First-principles data

YErNi2Sb2 (space group P-4m2) | DFT-PBEsol | electronic DOS in a window of about ±0.4 eV centered on the Fermi energy 1.132 states/eV per atom | spin polarisation near the Fermi level -66.31 % | largest single-site spin moment (m_max) 2.632 μ_B | mixing enthalpy with respect to F-43m ErNiSb and F-43m YNiSb 1.936 meV/atom
NiCuAl (space group I4mm, no. 107) | PW91 | electronic DOS in a window of about ±0.4 eV centered on the Fermi energy 0.431 states/eV per atom
Co3NiSi8 (space group C2/m, no. 12), neutral V(Co) defect (site 2 of 2), 36-atom supercell | DFT-PBEsol | electronic DOS in a window of about ±0.4 eV centered on the Fermi energy 0.248 states/eV per atom
Si7C (space group P-43m, no. 215) | SCAN | electronic DOS in a window of about ±0.4 eV centered on the Fermi energy 0.051 states/eV per atom
lautite (CuAsS) | PBEsol+D3(BJ) | electronic DOS in a window of about ±0.4 eV centered on the Fermi energy 0.101 states/eV per atom
Nb2STeSe2, sheet | WC | electronic DOS in a window of about ±0.4 eV centered on the Fermi energy 0.677 states/eV per atom
NbMoN2 (space group Imm2), S substituting for N (next to 4 Mo and 2 Nb), 12.5% S | DFT-PBE | electronic DOS in a window of about ±0.4 eV centered on the Fermi energy 0.425 states/eV per atom
WGeSi (space group C2/m, no. 12), Sb(Ge) defect, substitution level 1/12 | DFT-PBEsol | electronic DOS in a window of about ±0.4 eV centered on the Fermi energy 0.211 states/eV per atom
ordered Hf0.5Ti0.5Si2 (space group F222, no. 22) | optB88-vdW | electronic DOS in a window of about ±0.4 eV centered on the Fermi energy 0.348 states/eV per atom
Ga2B2N2SbAs (space group Pm) | DFT (LDA) | electronic DOS in a window of about ±0.4 eV centered on the Fermi energy 0.065 states/eV per atom
ordered Hf1.5Zr1.5N2 (space group Cm, no. 8) | WC | electronic DOS in a window of about ±0.4 eV centered on the Fermi energy 0.464 states/eV per atom
ordered PtGe0.25Si0.75 (space group Pm, no. 6) | DFT-PBEsol | electronic DOS in a window of about ±0.4 eV centered on the Fermi energy 0.263 states/eV per atom
Li4MgHg2Ge (space group R3m, no. 160), neutral V(Li) defect (next to 3 Ge, 4 Hg, 4 Li and 3 Mg), 32-atom supercell | DFT-PBEsol | electronic DOS in a window of about ±0.4 eV centered on the Fermi energy 0.267 states/eV per atom
Ni4MgMnSn2 (space group P4/mmm) | DFT-PBEsol | electronic DOS in a window of about ±0.4 eV centered on the Fermi energy 0.586 states/eV per atom | spin polarisation near the Fermi level -13.13 % | largest single-site spin moment (m_max) 3.502 μ_B
HfZrC2 (space group R-3m), neutral Zr-on-Hf antisite, 28-atom cell | PBE+rVV10L | electronic DOS in a window of about ±0.4 eV centered on the Fermi energy 0.154 states/eV per atom
RuIr3O8 (space group Cmmm), neutral O vacancy (site 1 of 3), 24-atom cell | SCAN | electronic DOS in a window of about ±0.4 eV centered on the Fermi energy 0.462 states/eV per atom
Cu2MnSnS4 (space group Fmm2, no. 42) | DFT-PBEsol | electronic DOS in a window of about ±0.4 eV centered on the Fermi energy 0.181 states/eV per atom | spin polarisation near the Fermi level 15.17 % | largest single-site spin moment (m_max) 3.895 μ_B; vs experiment: Cu2MnSnS4 (I-42m): ordered moment = 4.28 μB (single crystal, for Mn, 2 K, single-crystal neutron diffraction)
ordered TaAs0.5P0.5 (space group Imm2, no. 44), subjected to -1% equibiaxial strain parallel to (001), a {001} plane of the underlying tetragonal lattice | LDA+SOC | electronic DOS in a window of about ±0.4 eV centered on the Fermi energy 0.205 states/eV per atom
Pt2Ga3 (space group P-3m1, no. 164) | DFT-PBEsol | electronic DOS in a window of about ±0.4 eV centered on the Fermi energy 0.221 states/eV per atom
Hf3ZrC4 (space group R-3m), Mo substituting for Hf (site 2 of 2), 1 in 12 | DFT-PBE | electronic DOS in a window of about ±0.4 eV centered on the Fermi energy 0.204 states/eV per atom
AgCuAl2 (space group P2/m, no. 10), Ge(Al) defect (next to 2 Ag, 6 Al and 4 Cu), with 25% germanium and +2.4% equibiaxial strain parallel to (001) in the ordered crystal's frame | LDA (VWN) | electronic DOS in a window of about ±0.4 eV centered on the Fermi energy 0.343 states/eV per atom
RhCuAl4 (space group I422, no. 97) | PW91 | electronic DOS in a window of about ±0.4 eV centered on the Fermi energy 0.421 states/eV per atom
ordered NbAs0.25P0.75 (space group C2, no. 5) | DFT-PBE | electronic DOS in a window of about ±0.4 eV centered on the Fermi energy 0.274 states/eV per atom
ordered TaSi0.5Ge0.5 (space group Imm2, no. 44), neutral V(Ge) defect, 32-atom supercell | r²SCAN+SOC | electronic DOS in a window of about ±0.4 eV centered on the Fermi energy 0.447 states/eV per atom
AlB2-type ZrB2 (space group P6/mmm, no. 191) | DFT-PBE | electronic DOS in a window of about ±0.4 eV centered on the Fermi energy 0.098 states/eV per atom | direction-averaged Drude plasma frequency 4.381 eV | in-plane Drude plasma frequency 4.454 eV | intraband plasma frequency ωp (E ∥ c) 4.233 eV | ρ × λ (directional average) 23.16 10⁻¹⁶ Ω m² | (ρλ)_ab 22.33 10⁻¹⁶ Ω m²
purple plague (AuAl2) (space group Fm-3m), neutral Al interstitial, 24-atom cell | DFT-PBEsol | electronic DOS in a window of about ±0.4 eV centered on the Fermi energy 0.246 states/eV per atom
ordered Ta0.2Nb0.8N (space group P-6m2, no. 187), neutral V(Ta) defect, 40-atom supercell | DFT-PBEsol | electronic DOS in a window of about ±0.4 eV centered on the Fermi energy 0.222 states/eV per atom
Hf4N3 (space group I4/mmm), P substituting for N (site 1 of 2), 16.7% P | DFT-PBEsol | electronic DOS in a window of about ±0.4 eV centered on the Fermi energy 0.456 states/eV per atom
ordered Sn0.25Ge0.75 (space group P-4m2, no. 115), neutral Ge(i) defect, 32-atom supercell | DFT (LDA) | electronic DOS in a window of about ±0.4 eV centered on the Fermi energy 0.250 states/eV per atom
W2As3 (space group C2/m, no. 12), Si(As) defect (site 2 of 3), doped with 16.7% silicon | WC | electronic DOS in a window of about ±0.4 eV centered on the Fermi energy 0.422 states/eV per atom
hcp Cu (space group P63/mmc), Zn substituting for Cu, under -1.2% of biaxial strain in the (0001) plane, 6.25% Zn | DFT-PBE | electronic DOS in a window of about ±0.4 eV centered on the Fermi energy 0.301 states/eV per atom
kotulskite (PdTe) (space group P6_3/mmc, no. 194), neutral Pd(i) defect, 32-atom supercell | DFT-PBEsol | electronic DOS in a window of about ±0.4 eV centered on the Fermi energy 0.506 states/eV per atom